{"compound": "MnAg5In2", "space_group": "#25", "system": "(010) facet", "method": "r²SCAN", "γ_surf [J/m^2]": 0.85}
{"compound": "RuOs", "space_group": "#51", "method": "GGA-PBEsol", "E_f [eV atom⁻¹]": -0.01}
{"compound": "CuPS", "space_group": "#62", "system": "(100) facet", "method": "r²SCAN", "γ_surf [J/m^2]": 0.47}
{"compound": "MgRh3Ge2", "space_group": "#62", "system": "(101) facet", "method": "r²SCAN", "γ_surf [J/m^2]": 1.51}
{"compound": "tungsten disulphide", "space_group": "#187", "system": "(0001) facet, against: water", "method": "band alignment (HSE06, as a correction to r2SCAN+rVV10)", "energy difference EC − E(H⁺/H₂) at pH 7 (HSE06, vacuum scale) [eV]": 0.23, "depth of the valence band edge below the water oxidation level at pH 7 with the HSE06 hybrid functional [eV]": 0.31, "minimum HSE06 band-edge margin of the lowest-energy surface for straddling the water redox potentials at neutral pH [eV]": 0.23}
{"compound": "barium chromate", "space_group": "#88", "experimental value": "BaCrO4 (Pnma): band gap 2.63 eV (powder, UV-visible diffuse reflectance)", "method": "HSE", "calculated band-gap energy [eV]": 4.07}
{"compound": "BaCa2P2", "space_group": "#164", "method": "LAK", "atomic volume [Å3/atom]": 31.3}
{"compound": "WNiP6", "space_group": "#12", "system": "(100) facet", "method": "r²SCAN", "remark": "perhaps lowered by a distortion", "γ_surf [J/m^2]": 0.63}
{"compound": "PtVO4", "space_group": "#109", "method": "r2SCAN+rVV10", "atomic volume [Å3/atom]": 10.3}
{"compound": "Mn2Fe2Rh5Hg3", "space_group": "P4/mmm", "method": "r²SCAN", "atomic volume [Å3/atom]": 16.8}
{"compound": "SrCaCoAlO5", "space_group": "#19", "method": "r²SCAN", "magnetic moment [Bohr magnetons per atom]": 0.00}
{"compound": "TiMo3C4", "space_group": "#160", "system": "(01-18) facet", "method": "r²SCAN", "γ_surf [J/m^2]": 3.07}
{"compound": "Sr12BiTa7O32", "space_group": "#1", "method": "HSE", "calculated band-gap energy [eV]": 3.89}
{"compound": "Cs3KIrSi22", "space_group": "#131", "method": "r²SCAN", "mass density [g/cm3]": 3.65, "decomposition energy (negative if stable) [meV atom⁻¹]": 62, "cohesive energy of the solid [eV atom⁻¹]": 4.23, "DOS at EF [per eV per atom]": 0.29}
{"compound": "PbMg2O4", "space_group": "P4122", "method": "r²SCAN", "remark": "with spin-orbit coupling", "decomposition energy (negative if stable) [meV atom⁻¹]": 34}
{"compound": "BaC2", "space_group": "P3121", "method": "HSE", "n-type Fermi surface complexity factor Nv*K* from HSE06": 3.6, "HSE06 electron effective mass along the lightest direction [m₀]": 0.56, "largest principal electron effective mass (HSE06) [m₀]": 0.72, "smallest HSE06 direct gap between the first and second conduction bands near the band edge [eV]": 0.80, "assured Fermi surface complexity factor for electrons from HSE06": 3.6, "assured m*_DOS,e (HSE06) [m₀]": 1.41}
{"compound": "VReSi4", "space_group": "#12", "system": "(110) facet", "method": "r²SCAN", "γ_surf [J/m^2]": 2.10}
{"compound": "TiPdGe", "space_group": "F-43m", "system": "interstitial He", "method": "r²SCAN", "interstitial helium binding energy [eV]": -1.34, "ΔV on adding one He atom [Å^3]": 3.3, "difference in total cell magnetic moment (with minus without one interstitial He atom) [Bohr magnetons]": 0.00}
{"compound": "TiMoB3", "space_group": "Cmcm", "system": "(170) surface", "method": "r²SCAN", "γ_surf [J/m^2]": 2.85}
{"compound": "CaBiO(CO3)F", "space_group": "Pcca", "method": "HSE", "calculated band-gap energy [eV]": 4.04}
{"compound": "AgPH2S", "space_group": "#84", "method": "r2SCANh", "calculated band-gap energy [eV]": 2.12}
{"compound": "TeSeO4", "space_group": "#26", "method": "r²SCAN", "shear modulus of elasticity [GPa]": 11, "tensile modulus [GPa]": 28}
{"compound": "BaLaRuGeO", "space_group": "#129", "system": "(001) facet", "method": "r²SCAN", "workfunction [eV]": 2.32}
{"compound": "In7HfV7O28(CO4)", "space_group": "#8", "method": "r2SCANh", "calculated band-gap energy [eV]": 3.66}